Simulation summary

compound  space group  system  functional  remark  result  measured
Mn3BN3  P4/mmm  -  PET-OMat-S (machine-learned potential)  -  formation energy -0.17 eV per atom  -
rocksalt EuTe  Fm-3m  -  MACE-MPA-0 (machine-learned potential)  -  longitudinal speed of sound in a polycrystal 3.266 km/s; transverse speed of sound in a polycrystal 1.912 km/s; elastic Debye temperature 193.4 K  Debye temperature 140 K (calorimetric, specific heat)
La2YAl3O9  Cmmm  -  GGA-PBE  -  theoretical smallest direct gap 3.498 eV  -
gallium sulfide GaS  P6_3mc  +1.12% shear strain between [1-100] and [11-20]  PBE+D3(BJ)  -  lowest optical phonon at the zone centre (negative if imaginary) 15.37 cm⁻¹; mean electronic relative permittivity 6.536; long-wavelength refractive index (mean over directions) 2.557  unstrained GaS (P63/mmc): refractive index 2.715 (at 633 nm); unstrained GaS (hexagonal, P63/mmc): electronic permittivity 6.7 (in the basal plane)
ordered BaSi1.5Ge0.5  Imm2  -1.5% uniaxial strain along [010]  PET-OMat-S (machine-learned potential)  -  volume 26.3 Å³ per atom  -
ordered AlTe0.5Se0.5  P3m1  -  LDA  -  formation energy -0.47 eV per atom  -
strontium lead fluoride SrPbF4  R-3m  -  r²SCAN  -  formation energy -3.46 eV per atom  -
ZnSO4  F-43m  -  GGA-PBE  -  volume 20.4 Å³ per atom  ZnSO4 (Pnma): volume 11.55 Å³/atom (diffraction)
ordered Ge0.5Sn0.5O2  P-4m2  -  GGA-PBE  -  lowest optical phonon at the zone centre (negative if imaginary) 100.2 cm⁻¹  -
manganese platinum antimonide MnPtSb  P4/nmm  -  SCAN  -  magnetic moment 1.36 μB per atom  MnPtSb (half-Heusler, MgAgAs-type C1b, F-43m): saturation moment per atom 1.373 μB (single crystal, 2 K, SQUID-VSM magnetometry)
vanadium aluminum phosphide V6AlP  Pm-3  -  GGA-PBE  -  theoretical band gap 0.00 eV  -
ordered In0.5Al0.5N  P3m1  -1.5% uniaxial strain along [0001]  r²SCAN  -  theoretical smallest direct gap 1.148 eV  In0.5Al0.5N (alloy, wurtzite, P63mc): optical gap 2.56 eV (film, sputtered on sapphire, degenerate n-type 10^20-10^21 cm-3, Burstein-Moss shifted)
ruthenium cobalt silicide RuCo4Si10  I4/mmm  -  GGA-PBE  -  lattice constant a 3.777 Å; lattice constant c 27.88 Å; density 5.157 g/cm³; mean distance to the nearest neighbour 2.325 Å  -
NaLaZr2O6  Imm2  +1.2% biaxial strain in the (001) plane  GGA-PBEsol  -  lattice constant a 5.851 Å; lattice constant b 8.153 Å; lattice constant c 5.677 Å; density 5.399 g/cm³; mean distance to the nearest neighbour 2.144 Å; shortest distance from La to its first shell of neighbours 2.348 Å  -
Y2InSn5 intermetallic  I4/mmm  -  MACE-MPA-0 (machine-learned potential)  -  volume 26.1 Å³ per atom  -
LaLuO3  P3m1  -  PBE+D3(BJ)  -  formation energy -3.45 eV per atom  -
ordered ZrSe1.5S1.5  -  2D sheet, +2% biaxial strain in its plane  LDA  -  theoretical smallest direct gap 0.636 eV  -
B8N7P  Pm  -0.8% uniaxial strain along [010]  GGA-PBEsol  -  energy relative to the unstrained cell 1.048 meV/atom; uniaxial stress, positive in tension -5.974 GPa  -
sphalerite (ZnS)  -  -1% biaxial strain in the (001) plane  LDA  -  density 4.371 g/cm³; mean distance to the nearest neighbour 2.291 Å; shortest distance from S to its first shell of neighbours 2.291 Å; longest distance from S to its first shell of neighbours 2.291 Å; strain normal to the (001) plane 1.205 %  unstrained ZnS (zinc blende, F-43m): density 4.1 g/cm³ (average for mineral)
Ti5MoC6  C2/m  -  GGA-PBE  without LO-TO splitting  highest zone-center phonon 722 cm⁻¹  -
Mo3Fe3Sn2 intermetallic  R-3m  -  GGA-PBE  -  magnetic moment 0.69 μB per atom  -
Cd2MnSeTe2  Imm2  -  LDA  -  magnetic moment 0.83 μB per atom  -
rubidium manganese oxide Rb3Mn2O4  Cmcm  -  r²SCAN  -  magnetic moment 0.78 μB per atom  -
Ru3Al  Immm  -  GGA-PBEsol  -  density of states within about 0.2 eV of the Fermi level 0.904 states/eV per atom; mean Fermi velocity 3.234 10⁵ m/s  -